Calculated properties

formula, symmetry, theory, remark, result, expt.
LaHgAlTe4, I222, DFT-HSE06, -, theoretical minimum direct band gap 1.21 eV, -
CeW4B4, P42/n, DFT-PBE, -, magnetization M 0.0 Bohr magnetons per atom, -
Cs2SnAs2O6, P-3m1, DFT-HSE06, -, theoretical minimum direct band gap 4.35 eV, -
BaHAt, P4/nmm, DFT-r2SCAN, -, electronic dielectric permittivity εel (r2SCAN meta-GGA) 4.71, -
PbBi2S4, C2/m, r2SCAN+rVV10, -, magnetization M 0.0 Bohr magnetons per atom, -
BiAlPoTe4, I-4, r2SCAN+rVV10, -, calculated density 6.46 g/cm^3; energy above the lowest-energy combination of other phases 80 meV/atom; atomization energy per atom 2.89 eV/atom, -
Al2Se3, Cc, DFT-HSE06, -, theoretical minimum direct band gap 2.92 eV, "band gap 3.1 eV (α, monoclinic)"
Rb3LuAs2O6, P-3m1, DFT-HSE06, -, average volume per atom 19 A^3/atom, -
BaPr2Sc2O7, P42/mnm, DFT-r2SCAN, 4f levels left out, theoretical minimum direct band gap 4.20 eV, -
RbTlBr3, C2, r2SCAN+rVV10, -, calculated density 5.37 g/cm^3; atomization energy per atom 2.70 eV/atom, -
YNiP, P63/mmc, DFT-PBE, -, calculated density 5.81 g/cm^3; energy above the lowest-energy combination of other phases -93 meV/atom; atomization energy per atom 5.39 eV/atom; total density of states (TDOS) at EF 0.50 per eV per atom, -
NbMn2Co4Al, P4/mmm, DFT-r2SCAN, -, average volume per atom 12 A^3/atom, -
Ac2CuO4, I4/mmm, DFT-HSE06, -, average volume per atom 14 A^3/atom, -
Hf3In, R3m, DFT-r2SCAN, -, theoretical bandgap energy 0.0 eV, -
eitelite Na2Mg(CO3)2, -, PBE0, -, E_form -2.0 eV/atom, -
zircon-type HfSiO4, -, an optimally tuned hybrid (PBE-based), -, short-range HFX fraction αSR (tuned) 31.9 %; spread Ω of the Wannier function used in the optimal tuning 0.98 Å², -
L21 Fe2TiAl, -, DFT-r2SCAN, -, largest atomic magnetic moment 1.88 μB; magnetization 0.27 T; magnitude of the spin polarisation P at the Fermi energy 67 %; FM stabilisation energy against the most favourable competing order 64 meV per magnetic atom, Fe2TiAl (phase not stated): saturation moment per atom 0.0275 μB (4.2 K)
AuTl2As, Cmcm, r2SCAN+rVV10, -, E_form 0.0 eV/atom, -
CsCdBr3, P63/mmc, DFT-HSE06, -, E_form -1.4 eV/atom, "formation enthalpy -743 kJ/mol (powder, 298.1 K, solution calorimetry)"
CsCo2ClF5, Ima2, DFT-r2SCAN, -, largest atomic magnetic moment 2.90 μB; magnetization 0.01 T; magnitude of the spin polarisation P at the Fermi energy 2 %; FM stabilisation energy against the most favourable competing order -53 meV per magnetic atom, -
Ba2FeWO6, P4mm, DFT-HSE06, -, theoretical bandgap energy 2.0 eV, -
Rb2NiScF6, I4/mmm, r2SCAN+U, -, average volume per atom 16 A^3/atom, -
MnO(SO4), C2/c, r2SCAN+rVV10, -, average volume per atom 11 A^3/atom, -
Cs2ZnSi, Cmcm, DFT-r2SCAN, -, magnetization M 0.0 Bohr magnetons per atom, -